At the AM05 level, BaPdZnIn (R3m) shows a mean atomic volume of 26 Å^3/atom. Measurements on HgTe (F-43m) find a volume of 34.01 Å³/atom (diffraction). At the DFT-r2SCAN level, cubic mercury telluride (F4̄3m) shows a mean atomic volume of 36 Å^3/atom. At the DFT-PBEsol level, Cd2SnSiAs4 (I-42m) (+1.2% uniaxial strain along [100]) shows a mean atomic volume of 26 Å^3/atom. According to DFT (LDA), magnesium cyanamide (R3̄m) (uniaxial strain ε = -2% along [112̄0]) has a mean atomic volume of 10 Å^3/atom. At the DFT-PBEsol level, B₄P₂AsSb (Amm2) (at a pressure of 5 GPa) shows a mean atomic volume of 13 Å^3/atom. At the DFT-r2SCAN level, PdNiCuIn (P1̄) shows a mean atomic volume of 14 Å^3/atom. According to rVV10, CaGeBr₄ (C2/m) has a mean atomic volume of 31 Å^3/atom. According to SOGGA, ordered K₁.₅Na₀.₅Mo₀.₅W₀.₅O₄ (P3m1) (uniaxial strain ε = -0.5% along [112̄0]) has a mean atomic volume of 17 Å^3/atom.